First-principles data

[PBEsol] AgGaNBr (R3m), (11-20) surface, 5.0 Å film: electron affinity = 4.84 eV
[vdW-DF-cx] zinc-blende GaBi (F-43m), (110) surface, 9.0 Å film (remark: doubtful: the gap is so narrow that the bands may be crossed or inverted): calculated smallest direct gap = 0.199 eV
[r²SCAN] Hf2SnGeO8 (Cmmm), V_O^× center (next to 1 Ge and 2 Hf), cell size N_atoms = 24: mean outward shift of the defect site's first shell of neighbours = -0.158 Å, largest shift of a host atom = 0.626 Å
[r²SCAN] In2ScGaO6 (R3), Cd_Ga center, site fraction 1/4: net spin moment of the cell = 1 μB, largest spin moment on one atom = 0.115 μB
[HSE06@PBE] Al3P2As (Imm2), (010)-oriented surface, 5.9 Å thin film: calculated band gap = 0.82 eV
[PBE] AlN (F-43m): volume = 10.7 Å³/atom; vs observed: AlN (P63mc): volume 10.43 Å³/atom (diffraction)
[PBEsol] Ca2N (R-3m), (11-20)-oriented surface, 8.9 Å thin film: surface energy = 0.90 J/m2
[LDA] CdZn3O4 (P3m1), (11-20) surface, 8.4 Å film: electron affinity = 5.37 eV
[PBE] KRbMn2F6 (Fm-3m) (remark: not the ground state; doubtful): hole mass (harmonic mean over directions) = 1.179 m_e, shear modulus (Hill average) = 27.24 GPa, Young's modulus (Hill average) = 70.88 GPa, Poisson's ratio (Hill average) = 0.301, longitudinal speed of sound in a polycrystal = 5.085 km/s, transverse speed of sound in a polycrystal = 2.712 km/s
[rev-vdW-DF2] CaGa2As2 (R-3m), (11-20)-oriented surface, 8.1 Å thin film: ionization energy = 3.89 eV
[LDA] CsCl, (110) film, thickness ~14 Å, Br replacing the outermost Cl atoms: ionization energy = 5.20 eV
[PBEsol] Li2PdIn (F-43m) (remark: doubtful): density of states within about 0.4 eV of the Fermi level = 0.373 states/eV per atom